Simulation summary

compound, symmetry, system, theory, remark, result, experiment
Li6CSe, "P-6m2, no. 187", under 12 GPa pressure, AM05, -, density of states within about 0.2 eV of the Fermi energy 0.106 states/eV per atom, -
YTaS2, R-3m, -, SCAN, -, density of states within about 0.2 eV of the Fermi energy 0.769 states/eV per atom; avg. Fermi velocity vF 4.082 10⁵ m/s, -
Pt2Si, "Fm-3m, no. 225", -, GGA-PBE, -, density of states within about 0.2 eV of the Fermi energy 0.577 states/eV per atom; avg. Fermi velocity vF 5.065 10⁵ m/s, -
Pt3CoSi4, Pm, -, GGA-PBEsol, -, density of states within about 0.2 eV of the Fermi energy 0.263 states/eV per atom, -
PdCo, "P-6m2, no. 187", "+1.5% strain along the [0001] axis, no transverse cell relaxation", r²SCAN, -, density of states within about 0.2 eV of the Fermi energy 0.971 states/eV per atom; avg. Fermi velocity vF 3.581 10⁵ m/s; spin polarization P close to the Fermi level -73.86 %; maximum site-projected spin moment 2.124 μ_B; strain energy 3.011 meV atom⁻¹; uniaxial tensile stress (negative in compression) 4.804 GPa, "unstrained PdCo (phase not stated): ordered moment = 2 μB (for Co, neutron diffraction)"
Na2ZrWS4, P-6m2, -, SCAN, -, density of states within about 0.2 eV of the Fermi energy 0.584 states/eV per atom, -
HfZrN2, P-6m2, -0.5% uniaxial strain along [1-100], LAK, -, density of states within about 0.2 eV of the Fermi energy 0.259 states/eV per atom; strain energy 0.444 meV atom⁻¹; uniaxial tensile stress (negative in compression) -2.239 GPa, -
PtTiS4, "P2/m, no. 10", in the unit cell of CrPtS4, rev-vdW-DF2, doubtful, density of states within about 0.2 eV of the Fermi energy 0.200 states/eV per atom, -
AgW2, "Fmmm, no. 69", -1.5% axial strain in the [100] direction, GGA-PBE, -, density of states within about 0.2 eV of the Fermi energy 0.732 states/eV per atom; avg. Fermi velocity vF 4.839 10⁵ m/s; strain energy 2.294 meV atom⁻¹; uniaxial tensile stress (negative in compression) -2.689 GPa, -
LuBr2, "Fm-3m, no. 225", -, GGA-PBEsol, -, "density of states within about 0.2 eV of the Fermi energy 0.846 states/eV per atom; avg. Fermi velocity vF 3.749 10⁵ m/s; orientationally averaged unscreened plasma frequency 3.912 eV; product of resistivity and electron mean free path, averaged over directions 14.57 10⁻¹⁶ Ω m²", -
face-centered cubic Ru, -, -, SCAN, -, density of states within about 0.2 eV of the Fermi energy 1.010 states/eV per atom; avg. Fermi velocity vF 7.130 10⁵ m/s, -
Co2Pt2GeSi3, "Pm, no. 6", -, GGA-PBEsol, -, density of states within about 0.2 eV of the Fermi energy 0.219 states/eV per atom, -
Pt4ZrSr, "F-43m, no. 216", "+1.5% equibiaxial strain in (110), other strain components zero", GGA-PBEsol, -, density of states within about 0.2 eV of the Fermi energy 0.510 states/eV per atom; strain energy 8.574 meV atom⁻¹; average of the two in-plane principal stresses (tension taken as positive) 4.453 GPa, -
CoRu5NbTa, "Immm, no. 71", "+3% strain along the [100] axis, no transverse cell relaxation", GGA-PBE, -, density of states within about 0.2 eV of the Fermi energy 1.218 states/eV per atom; strain energy 17.11 meV atom⁻¹; uniaxial tensile stress (negative in compression) 12.11 GPa, -
hcp K, P63/mmc, -, GGA-PBEsol, -, density of states within about 0.2 eV of the Fermi energy 0.745 states/eV per atom, -
LaRu2Cd2B, P4/mmm, -, r²SCAN, -, density of states within about 0.2 eV of the Fermi energy 0.616 states/eV per atom, -
CuW3, "P2/m, no. 10", in the unit cell of W3Ag, GGA-PBE, -, density of states within about 0.2 eV of the Fermi energy 0.750 states/eV per atom, -
CuSn3, C2/m, at 2 GPa, GGA-PBEsol, -, density of states within about 0.2 eV of the Fermi energy 0.443 states/eV per atom, -
Ti, "P6/mmm, no. 191", +1.6% biaxial strain parallel to (11-20), LDA, -, density of states within about 0.2 eV of the Fermi energy 0.989 states/eV per atom; strain energy 5.888 meV atom⁻¹; average of the two in-plane principal stresses (tension taken as positive) 3.679 GPa, -
AgGaOSe, R3m, on the lattice of AgGaOS, revTPSS, -, density of states within about 0.2 eV of the Fermi energy 0.205 states/eV per atom, -
MnBaSb2, "I4/mmm, no. 139", -, PW91, not the ground state, density of states within about 0.2 eV of the Fermi energy 0.818 states/eV per atom; spin polarization P close to the Fermi level -17.25 %; maximum site-projected spin moment 3.819 μ_B, "ordered moment = 3.95 μB (for Mn, at 4 K, by neutron diffraction, on a single crystal)"
PbPt2O3, Cmmm, -, WC, -, density of states within about 0.2 eV of the Fermi energy 0.479 states/eV per atom, -
ZnLi6Mg, "P4/mmm, no. 123", in the unit cell of MgAg6Zn, r²SCAN, -, density of states within about 0.2 eV of the Fermi energy 0.372 states/eV per atom, -
NiSrBaAsO6, "F-43m, no. 216", -, LAK, doubtful, density of states within about 0.2 eV of the Fermi energy 0.150 states/eV per atom, -